3C-metallic silver, uniaxial strain ∥ [110]: +3.6% / DFT (PBE) / uniaxial stress, positive in tension 2.312 GPa
rhombohedral ferric fluoride [R-3c, no. 167] / r2SCANh / computed smallest direct gap 4.435 eV / largest spin moment on one atom 4.304 μB; vs lab value: ordered moment 4.45 μB (rhombohedral, for Fe, neutron diffraction)
CuPt-type GaInAs2, +1.2% (0001) biaxial strain / DFT (PBEsol) / energy relative to the unstrained cell 2.704 meV/atom / mean in-plane stress, positive in tension 1.457 GPa
orthorhombic Zr3CaBa2O9 [Cmmm, no. 65] / DFT (PBEsol) (remark: doubtful) / hole mass (harmonic mean over directions) 1.242 m_e
HfZr3S8 [Pmm2] / DFT (PBEsol) / formation energy -1.39 eV/atom
cubic FeNi [Pm-3m, no. 221], under 2.5 GPa pressure / LAK / computed band gap 0.00 eV
rhombohedral HfCoO3 [R-3, no. 148] / DFT (r2SCAN) / net magnetic moment 0.60 μB/atom
orthorhombic VTi2TaO8 [Pmmm, no. 47] / DFT (PBEsol) / volume 10.6 Å³/atom
MoWS4, two-dimensional (2D) nanosheet / DFT (PBEsol) / ionization energy 5.82 eV
Cd8SSeTe6 [Pmm2] / PET-OMAD-S (machine-learned potential) / formation energy -0.42 eV/atom
trigonal WTeMoO9 [P3m1, no. 156] / PBE0@PBE / computed smallest direct gap 3.941 eV
tetradymite-type Sb2SeTe2, +0.8% (0001) biaxial strain / vdW-DF-C09 / volume 31.0 Å³/atom; vs lab value: unstrained Sb2SeTe2 (R-3m): volume 30.32 Å³/atom (302 K, diffraction)
1T-SnSe2 [P-3m1], +1.5% uniaxial strain along [1-100] / r2SCAN+rVV10 / volume 26.5 Å³/atom; vs lab value: unstrained SnSe2 (P-3m1): volume 25.64 Å³/atom (diffraction)
plumbous oxide, two-dimensional (2D) nanosheet, uniaxial strain of +2% parallel to the shortest primitive vector / DFT (r2SCAN) (remark: without LO-TO splitting) / highest zone-center phonon frequency 539 cm-1
K4AlTaCl12 [R-3m], +1.6% biaxial strain in the (10-10) plane / DFT (PBEsol) / lattice constant a 6.887 Å / lattice constant c 35.09 Å / density 2.696 g/cm³ / mean distance to the nearest neighbour 2.510 Å / shortest distance from K to its first shell of neighbours 3.052 Å / longest distance from K to its first shell of neighbours 3.532 Å
orthorhombic PbSnGe2 [Pmm2, no. 25], -0.8% (100) biaxial strain / DFT (PBEsol) / lowest optical phonon at the zone centre (negative if imaginary) 26.16 cm⁻¹
Ruddlesden-Popper Sr2SnO4 [I4/mmm], +2% biaxial strain in the (100) plane / DFT-LDA / computed band gap 2.57 eV; vs lab value: unstrained Sr2SnO4 (Cmce): optical gap 4.6 eV (roughly, at an unstated temperature, by optical absorption)
tetragonal NbTiSr2O6 [P4/mmm, no. 123], under 8 GPa pressure / DFT (PBE) / volume 12.3 Å³/atom
trigonal Sn2GeSi [P3m1, no. 156], under 1.5 GPa pressure / GFN1-xTB (tight binding) / lowest optical phonon at the zone centre (negative if imaginary) 15.87 cm⁻¹
tetragonal Al2RhRu3Ti2 [P4/mmm, no. 123], -2% (001) biaxial strain / DFT (r2SCAN) (remark: doubtful) / energy relative to the unstrained cell 17.56 meV/atom
Cr2SeTe [P4mm], +0.8% uniaxial strain along [100] / DFT-LDA / volume 19.1 Å³/atom
hexagonal GeSiC2 [P-6m2, no. 187], uniaxial strain ∥ [0001]: -0.5% / PBEsol+D3(BJ)-ATM / static dielectric constant 22.2
orthorhombic Ti2ZrPb3O9 [Pmm2, no. 25], +2% (001) biaxial strain / GLLB-SC / computed smallest direct gap 3.794 eV
tetragonal BiCaEu [I4/mmm, no. 139] / SevenNet-0 (machine-learned potential) / elastic constant C44 8.60 GPa / Poisson's ratio (Hill average) 0.336 / longitudinal speed of sound in a polycrystal 2.415 km/s / transverse speed of sound in a polycrystal 1.201 km/s / elastic Debye temperature 122.4 K
hexagonal Co9Mg5P7 [P-6, no. 174], [0001] axis strained by +2%, remaining dimensions unchanged / PET-OMat-S (machine-learned potential) / energy relative to the unstrained cell 3.085 meV/atom / uniaxial stress, positive in tension 3.910 GPa
Hf3CN2 [P2/m] / PBE+SOC / density of states within about 0.4 eV of the Fermi level 0.249 states/eV per atom
CuAu-ordered InGaSb2 [P-4m2], +5.4% shear strain between [100] and [001] / WC / computed band gap 0.00 eV; vs lab value: unstrained Ga0.5In0.5Sb (alloy, F-43m): band gap 0.34 eV
trigonal ReMo3S4Se4 [P3m1, no. 156], -1.5% (0001) biaxial strain / r2SCAN+rVV10 / net magnetic moment 0.07 μB/atom
MnSnO3 [R3c], +2% biaxial strain in the (0001) plane / SevenNet-l3i5 (machine-learned potential) / energy relative to the unstrained cell 8.297 meV/atom / mean in-plane stress, positive in tension 5.378 GPa
CuAu-ordered GaAlN2 [P-4m2] / optB88-vdW (remark: doubtful: it includes the strain energy of another functional's geometry) / formation energy -1.14 eV/atom
trigonal HgMnS2 [P3m1, no. 156], same cell size and shape as CdHgS2 / DFT (PBEsol) / largest spin moment on one atom 4.323 μB
Hf2ZrSiO8 [I-4m2], -0.75% biaxial strain in the (001) plane / hybrid DFT (HSE06) / computed band gap 5.87 eV